Li2TaSbO6 in R-3, no. 148, (11-20) surface, film thickness 7.8 Å by r2SCAN -> calculated minimum direct band gap 2.789 eV
rhombohedral Bi2Se3 in R-3m, sheet, 3 layers by GLLB-SC -> calculated minimum direct band gap 0.885 eV; vs measured: Bi2Se3 (tetradymite-type layered, R-3m): optical gap 0.58 eV (few layers, film, 4 layers, optical absorption)
MgCdSe2 in R-3m, no. 166, (11-20) surface, film thickness 7.9 Å by HSE06@PBE -> calculated minimum direct band gap 1.391 eV
chalcopyrite MgSiN2 in I-42d by PBEsol -> calculated minimum direct band gap 3.560 eV; vs measured: MgSiN2 (Pna21): smallest direct gap 6.35 eV (film, optical transmittance)
GeSi2N4 in P21/m, no. 11 by PBEsol -> calculated minimum direct band gap 3.604 eV
SrZn2Sb2 in P-3m1, no. 164, (11-20) surface, film thickness 9.0 Å by r2SCAN -> calculated minimum direct band gap 1.046 eV; vs measured: bulk SrZn2Sb2 (P-3m1): band gap 0.27 eV (polycrystal, thermal gap from the Seebeck maximum)
In3P2As in Imm2 by HSE06 -> calculated minimum direct band gap 0.897 eV
wurtzite GaN in P63mc, (10-10) surface, 5.5 Å film by r2SCAN -> calculated minimum direct band gap 2.322 eV; vs measured: bulk GaN (P63mc): band gap 3.4 eV (bulk)
diindium trioxide in C2/m, no. 12, (100) surface, film thickness 6.4 Å by PBE0+D3(BJ) -> calculated minimum direct band gap 3.192 eV; vs measured: bulk In2O3 (cubic, Ia-3): band gap 2.8 eV
HgZn2S2Se in Imm2, no. 44, (100) surface, film thickness 5.9 Å by HSE06@PBE -> calculated minimum direct band gap 2.651 eV
6H-zinc monosulfide, (10-10) surface, film thickness 7.8 Å by PBE -> calculated minimum direct band gap 0.947 eV; vs measured: bulk ZnS (6H, P63mc): band gap 3.84 eV
γ-aluminum trihydride, (010) surface, film thickness 11.0 Å by PBEsol -> calculated minimum direct band gap 2.806 eV; vs measured: bulk AlH3 (R-3c): optical gap 3.72 eV (powder, UV-vis diffuse reflectance absorption edge)
α-MgH2 in P42/mnm, (001) surface, 15.0 Å film by r2SCAN -> calculated minimum direct band gap 4.700 eV
1T-platinum(IV) selenide in P-3m1, no. 164, 2D form, 1L by PBE -> calculated minimum direct band gap 1.637 eV
monoclinic lithium zirconium oxide in C2/c, no. 15, (010) surface, film thickness 9.1 Å by HSE06@PBE -> calculated minimum direct band gap 5.049 eV; vs measured: bulk Li2ZrO3 (C2/c): smallest direct gap 5.5 eV (powder, UV-vis diffuse reflectance)
PbZrS3 in Pnma, (010) surface, 7.4 Å film by LDA -> calculated minimum direct band gap 1.523 eV
InGaS2 in R3m, no. 160 by HSE06@PBE -> calculated minimum direct band gap 1.627 eV
In5As2Sb3 in R3m, no. 160, (11-20) surface, film thickness 9.0 Å by r2SCAN -> calculated minimum direct band gap 1.039 eV; vs measured: bulk InAs0.4Sb0.6 (alloy, F-43m): optical gap 0.1 eV (298 K, approximate composition of gap minimum; may be raised by Moss-Burstein shift, optical absorption)
In2GaAsSb2 in Imm2, no. 44, (010) surface, film thickness 6.6 Å by r2SCAN -> calculated minimum direct band gap 0.458 eV
Sn2SSe in Pmn21, no. 31, (100) surface, film thickness 8.2 Å by PBEsol -> calculated minimum direct band gap 0.996 eV
trisilicon tetranitride, (0001) slab, thickness t ≈ 7 Å by r2SCAN+rVV10 -> calculated minimum direct band gap 2.252 eV
BaTeO3 in P21/m, (001) surface, 20.3 Å film by HSE06@PBE -> calculated minimum direct band gap 3.885 eV; vs measured: bulk BaTeO3 (P21/m): smallest direct gap 3.8 eV (powder, diffuse reflectance)
GeSiO4 in P2/c, no. 13, (001) surface, film thickness 4.7 Å by PBE -> calculated minimum direct band gap 3.576 eV
CsICl2 in R-3m, (11-20) surface, 15.0 Å film by PBEsol -> calculated minimum direct band gap 2.288 eV